Computed values

crystal  symmetry  system  theory  remark  result  observed
SiGe7  P-4m2  ε = -3% along [110], all other strain components zero  HSE  -  theoretical E_gap 0.68 eV  -
TaAg3Zn2  P4/mmm  -  GGA-PBEsol  -  bulk elastic modulus 133 GPa  -
InTlS2  I4/mcm  -  GGA-PBEsol  -  mean density of states in a window of roughly ±0.2 eV centred on EF 0.190 states/eV per atom; GH 17.74 GPa; E_Hill 43.64 GPa; elastic constant C11 54.69 GPa; elastic constant C12 16.67 GPa; elastic constant C13 9.77 GPa  -
Ba2CaMgN8  C2  -  GGA-PBEsol  doubtful: the cell and its end members may not have kept one structure  ΔH_mix relative to BaCaN4 (C2) and BaMgN4 (C2) 28.60 meV per atom  -
LaHgSi  P63/mmc  -  PET-OMat-S (machine-learned potential)  -  GH 44.61 GPa; E_Hill 110.8 GPa; elastic constant C11 143.0 GPa; elastic constant C12 49.45 GPa; elastic constant C13 46.57 GPa; elastic constant C33 90.73 GPa  -
FeSc3N  Pm-3m  -  PET-OMat-S (machine-learned potential)  -  bulk elastic modulus 94 GPa  -
LaPt3Cu2  P6/mmm  at the lattice parameters of LaNi3Cu2  r²SCAN  -  mean nearest-neighbor separation 2.524 Å; average Pt-site bond length (8 nearest neighbors) 2.485 Å  -
CoPd7  Fm-3m  -  r²SCAN  -  mean density of states in a window of roughly ±0.2 eV centred on EF 0.928 states/eV per atom; degree of spin polarisation around EF -60.61 %; maximum local spin moment 2.394 μB  -
Ba2SrMg2As4  C2/m  -  r²SCAN+rVV10  doubtful: the gap is so narrow that the bands may be crossed or inverted  theoretical E_gap 0.11 eV  -
Y2PdAg  Fm-3m  -  BEEF-vdW  -  mean density of states in a window of roughly ±0.2 eV centred on EF 0.761 states/eV per atom; mean carrier speed at the Fermi energy 4.977 10⁵ m/s  -
BaHfN2  P4/nmm  -  sX-LDA  -  theoretical E_gap 1.77 eV  band gap = 2.17 eV (polycrystal, optical absorption edge)
Ti3NbN  Pm-3m  -  r²SCAN  -  mean atomic volume 14.5 Å³/atom  -